First-principles data

| formula | symmetry | system | functional | remark | result | lab value |
|---|---|---|---|---|---|---|
| GeSb₂S₄ | No. 119 | - | PET-OMat-S (machine-learned potential) | without LO-TO splitting | maximum zone-center phonon frequency (no LO-TO splitting) 221 cm-1 | - |
| Ni₆CoFe | No. 166 | - | DFT (PBEsol) | - | ρ_calc 9.132 g cm⁻³; mean nearest-neighbor separation 2.392 Å; unit-cell edge length a 3.916 Å; unit cell dimension c 19.18 Å; mean distance between the iron site and the 8 closest atoms 2.397 Å | - |
| 2H beta-GaSe | - | -1% biaxial strain in the (0001) plane | PBE+D3(BJ) | without LO-TO splitting | maximum zone-center phonon frequency (no LO-TO splitting) 308 cm-1 | unstrained GaSe (hexagonal layered (beta), P63/mmc): highest zone-centre phonon = 306.4 cm⁻¹ (single crystal, Raman scattering) |
| SiGe5Sb8 | Pm | - | DFT (PBEsol) | - | mean atomic volume 29.6 Å^3/atom | - |
| Co2Pt3PdNi2 | Pmm2 | -3% biaxial strain in the (100) plane | DFT (PBE) | - | maximum distance from Pd to its first-shell neighbors 2.737 Å; strain along the (100) plane normal 3.628 % | - |
| BiCd₂Br | No. 187 | - | DFT-LDA | - | ΔEf -0.18 eV per atom | - |
| SnZrBa₂O₆ | No. 123 | - | DFT (PBEsol) | doubtful | harmonic mean of the directional hole effective masses 1.148 m_e | - |
| Ge5SiN8 | F-43m | - | DFT (PBEsol) | - | unit-cell edge length a 8.151 Å; ρ_calc 6.173 g cm⁻³; mean nearest-neighbor separation 1.883 Å | - |
| Al₅In₂P₇ | No. 160 | on the lattice of In2Ga5P7 | DFT (PBEsol) | - | theoretical band gap Eg 0.98 eV | - |
| BN | No. 187 | +3% uniaxial strain along [11-20] | rev-vdW-DF2 | - | unit-cell edge length a 2.518 Å; unit cell dimension c 6.475 Å; ρ_calc 2.279 g cm⁻³; mean nearest-neighbor separation 1.450 Å; min. B–1NN distance 1.450 Å; maximum distance from B to its first-shell neighbors 1.475 Å | unstrained BN (cubic, F-43m): density = 3.48 g/cm³ (theoretical full density); unstrained BN (α, hexagonal, P-6m2): a = 2.504, c = 6.661 Å |
| Fe8Co7Ni | P4/mmm | - | MACE-MPA-0 (machine-learned potential) | - | modulus of rigidity (Hill average) 99.74 GPa; Hill-averaged Young's modulus 257.2 GPa; elastic stiffness constant C11 285.7 GPa; elastic stiffness constant C12 164.5 GPa; elastic stiffness constant C13 163.5 GPa; elastic stiffness constant C33 276.5 GPa | - |
| CdYRbN₂ | No. 16 | +2.4% biaxial strain in the (100) plane, other dimensions held | DFT (PBEsol) | doubtful: the gap is so narrow that the bands may be inverted | CBM effective mass 0.26 m_e | - |
| IrMoSe₂Te₂ | No. 10 | - | MACE-MPA-0 (machine-learned potential) | - | compression modulus 96 GPa | - |
| MoWSe₄ | No. 187 | +2% biaxial strain in the (0001) plane | r2SCAN+D3(BJ) | - | harmonic mean of the directional hole effective masses 0.766 m_e; strain energy 11.79 meV atom⁻¹; ⟨σ∥⟩ (tension positive) 4.471 GPa | - |
| TiSi₃O₈ | No. 10 | - | DFT (PBE) | - | ρ_calc 4.146 g cm⁻³; mean nearest-neighbor separation 1.811 Å; unit-cell edge length a 4.337 Å; cell parameter along the b axis 2.746 Å; unit cell dimension c 8.747 Å; ∠(a, c) of the conventional cell 90.10 degrees | - |
| PbSi₅C₅Sn | No. 156 | - | PET-OMat-S (machine-learned potential) | - | ΔEf 0.21 eV per atom | - |